Calculated properties

r²SCAN+rVV10 with HSE06 band edges gives a hydrogen interstitial defect (Hᵢ) in ordered W₀.₅Mo₀.₅Se₂ [P6̄m2] (in the growth limit that most favours this defect) (remark: further charges may be stable) an energy of formation for net charge +1 with the electron chemical potential at the VBM of 0.90 eV and an energy of formation for net charge -1 with the electron chemical potential at the VBM of 3.55 eV. In the lab, Y2WO6 (P212121) shows a volume of 13.01 Å³/atom (diffraction). DFT (r2SCAN) gives Y₂WO₆ [P2/c] a volume of 12.4 A^3/atom. r²SCAN+rVV10 gives Mg3(PO4)2·8H2O [C2/m] an E_exf of 38.5 meV/Å^2, an energy of exfoliation of 46 meV/atom, a rigid-layer exfoliation energy of 61.2 meV/Å^2 and a monolayer ionization energy of 6.61 eV. DFT (r2SCAN) predicts that a (312̄)-oriented surface of ordered Mg₀.₈Zn₀.₂O [C2/m] (terminated by Mg₄ZnO₅ over Mg₄ZnO₅) has an outward relaxation of surface O atoms relative to the slab center of 0.02 Å, an outward relaxation of surface Mg atoms relative to the slab center of -0.03 Å and an outward relaxation of surface Zn atoms relative to the slab center of -0.02 Å. r²SCAN+rVV10 gives a neutral Te vacancy in monoclinic GaTe [C2/m] (site 4i at 0.34 0 0.32, Te-rich) a defect formation energy (no ionic relaxation) of 3.27 eV and a change in net magnetisation of 0.0 Bohr magnetons. DFT (r2SCAN) predicts that a (312̄)-oriented surface of Fe₃Ge₄ [C2/m] (terminated by Ge over Fe) has a WF of 4.47 eV. r²SCAN+rVV10 with HSE06 band edges predicts that As on Se's site in Na3SiSe4 [P21/c] (site 4e at 0.48 0.15 0.22) has a FWHM at 300 K of the luminescence from hole capture by a centre of charge -1 of 0.40 eV. PBE0 gives the scandium-copper pair (Sc_Hf–Cuᵢ) in baddeleyite-type HfO₂ an association energy (Sc_Hf′ + Cuᵢ••• → (Sc_Hf-Cuᵢ)••, energy released on pairing) of 1.19 eV, an association energy (Sc_Hf′ + Cuᵢ•• → (Sc_Hf-Cuᵢ)•, energy released on pairing) of 0.90 eV, an association energy (Sc_Hf′ + Cuᵢ• → (Sc_Hf-Cuᵢ)×, energy released on pairing) of 0.51 eV and an association energy (Sc_Hf′ + Cuᵢ′ → (Sc_Hf-Cuᵢ)′′, energy released on pairing) of 0.13 eV. DFT (r2SCAN) gives a (010)-oriented surface of Zr₃InC [Cmcm] (terminated by half a plane of In over 2 Zr) a mean tensile surface stress (τ11 + τ22)/2 of 2.7 N/m. hybrid DFT (HSE06) predicts that tantalum replacing tungsten (Ta_W) in 3R-WS₂ [R3m] has an acceptor ionization energy (0/−1) of 0.09 eV and a (0/−1) level's depth below the conduction band minimum of 1.51 eV. r²SCAN+rVV10 with HSE06 band edges gives a sulfur self-interstitial (Sᵢ) in ordered Mg₀.₂Cd₀.₈S [R3m] (in the growth limit that most favours this defect) an energy of formation for net charge +2 with the electron chemical potential at the VBM of 1.03 eV, an energy of formation for net charge +1 with the electron chemical potential at the VBM of 0.99 eV, an energy of formation for net charge 0 with the electron chemical potential at the VBM of 1.23 eV, an energy of formation for net charge -1 with the electron chemical potential at the VBM of 4.04 eV and an energy of formation for net charge -2 with the electron chemical potential at the VBM of 6.29 eV. r²SCAN+rVV10 predicts that a (011)-oriented surface of BaDyCuTe₃ [Cmcm] (terminated by Cu over Te, from the bulk band edges) (remark: 4f levels left out) has an electron affinity (EA) of 4.29 eV. DFT (r2SCAN) gives a (101)-oriented surface of Ca₂Pt₂Cd [Immm] (terminated by half a plane of Cd over Ca) an outward relaxation of surface Cd atoms relative to the slab center of -0.06 Å. DFT (r2SCAN) gives a (100)-oriented surface of RbOs₂O₆ [Fd3̄m] (terminated by O over 2 Os) a WF of 4.83 eV. r²SCAN+rVV10 with HSE06 band edges gives an antimony antisite on the sulfur site (Sb_S) in CdAlSbS [R3m] (in the growth limit that most favours this defect) (remark: further charges may be stable) an energy of formation for net charge 0 with the electron chemical potential at the VBM of 0.80 eV and an energy of formation for net charge -1 with the electron chemical potential at the VBM of 0.98 eV. DFT (r2SCAN) predicts that Mg on Al's site next to Si on Al's site in θ-Al2O3 [C2/m] has an association energy (Mg_Al× + Si_Al• → (Mg_Al-Si_Al)•, energy released on pairing) of -0.07 eV, an association energy (Mg_Al′ + Si_Al• → (Mg_Al-Si_Al)×, energy released on pairing) of 0.63 eV and an association energy (Mg_Al′ + Si_Al′ → (Mg_Al-Si_Al)′′, energy released on pairing) of -0.04 eV.